DFT results

Co2Pt2Ni3 in R-3m, [1-100] axis strained uniaxially by -2.4%
functional: DFT (PBEsol)
mean atomic volume: 12.0 Å³/atom

BiTe in P4/mmm
functional: DFT (PBEsol)
mean atomic volume: 32.4 Å³/atom
experiment: BiTe (P-3m1): volume = 33.94 Å³/atom (diffraction)

Pd4Ni in R-3m, antiferromagnetic order between adjacent (0001) planes
functional: BEEF-vdW
mean atomic volume: 15.0 Å³/atom

V3Au in Pm-3m
functional: DFT (r2SCAN)
mean atomic volume: 14.3 Å³/atom
experiment: volume = 15.57 Å³/atom (diffraction)

Ag3In2 in P-3m1
functional: DFT (PBEsol)
mean atomic volume: 20.5 Å³/atom

NaSrRhF6 in P312, (0001)-plane biaxial strain: +0.8%
functional: hybrid DFT (HSE06)
mean atomic volume: 15.4 Å³/atom

AlMo3 in Immm
functional: MACE-MPA-0 (machine-learned potential)
mean atomic volume: 15.5 Å³/atom

Mg2P2O7 in P21/c
functional: DFT (PBEsol)
mean atomic volume: 10.6 Å³/atom
experiment: Mg2P2O7 (C2/m): volume = 10.69 Å³/atom (diffraction)

Zr4Se2TeS5 in Cm
functional: SCAN+rVV10
mean atomic volume: 25.1 Å³/atom

Ni2Pd2In5Bi in P3m1
functional: DFT (PBEsol)
mean atomic volume: 19.3 Å³/atom

wurtzite ZnTe in P63mc, +1% uniaxial strain along [11-20]
functional: Stillinger-Weber (force field)
mean atomic volume: 28.5 Å³/atom
experiment: unstrained ZnTe (P63mc): volume = 27.59 Å³/atom (diffraction)

NbMoCr3C2 in Cm, +1% uniaxial strain along [001]
functional: PET-MAD-S 1.6 (machine-learned potential)
mean atomic volume: 10.9 Å³/atom

Na2Li2MoO4 in C2/m
functional: CHGNet 0.3.0 (machine-learned potential)
mean atomic volume: 12.0 Å³/atom

Sc2NiInO6 in R3
functional: CHGNet 0.3.0 (machine-learned potential)
mean atomic volume: 11.7 Å³/atom

NiCo2S4 in Fd-3m, -1% biaxial strain in the (001) plane
functional: PET-MAD-S 1.6 (machine-learned potential)
mean atomic volume: 14.2 Å³/atom

Mg4ZrTiFe2Rh8 in I4/mmm
functional: PET-OMat-S (machine-learned potential)
mean atomic volume: 14.9 Å³/atom

Ca3Ag2Ga in P4/mmm, +2% biaxial strain in the (100) plane
functional: DFT (r2SCAN)
mean atomic volume: 25.5 Å³/atom

MoC in P63/mmc
functional: hybrid DFT (HSE06)
mean atomic volume: 10.2 Å³/atom

RbCrTeO6 in P312, at 15 GPa
functional: vdW-DF2
mean atomic volume: 13.1 Å³/atom

Ge4SiC3 in R3m
functional: DFT (PBEsol)
mean atomic volume: 14.8 Å³/atom

Nb2MoTe6 in C2/m
functional: rev-vdW-DF2
mean atomic volume: 26.5 Å³/atom

BeMg3S4 in P-43m
functional: DFT (PBEsol)
mean atomic volume: 20.2 Å³/atom

CoNi12Li3 in P4/mmm
functional: PET-OMat-S (machine-learned potential)
mean atomic volume: 10.7 Å³/atom

Pt5PdCo6 in Immm, (001)-plane biaxial strain: +1.6%
functional: PET-OMat-S (machine-learned potential)
mean atomic volume: 13.6 Å³/atom

ScGaAl2O6 in P-3m1
functional: DFT (r2SCAN)
mean atomic volume: 10.0 Å³/atom

CdAg3 in Pm-3m
functional: DFT (PBEsol)
mean atomic volume: 17.4 Å³/atom

β-ZrSi in Cmcm, [100] axis strained uniaxially by +0.75%
functional: DFT (PBEsol)
mean atomic volume: 17.3 Å³/atom
experiment: unstrained ZrSi (Cmcm): volume = 17.49 Å³/atom (diffraction)

Cs2TiF2Br2Cl2 in Fmmm
functional: DFT (PBEsol)
mean atomic volume: 29.9 Å³/atom

ordered Mg0.75Hg0.25S in Pmm2
functional: DFT (PBEsol)
mean atomic volume: 23.2 Å³/atom

alpha-WC, [1-100] axis strained uniaxially by +1.2%
functional: DFT (r2SCAN)
mean atomic volume: 10.5 Å³/atom
experiment: unstrained WC (P-6m2): volume = 10.32 Å³/atom (diffraction)

C2H12Ga2N2 in P21/c, at 0.5 GPa
functional: r2SCAN+D4
mean atomic volume: 9.0 Å³/atom

NaCl-type ThN
functional: DFT (PBEsol)
mean atomic volume: 16.8 Å³/atom
experiment: volume = 17.07 Å³/atom (diffraction)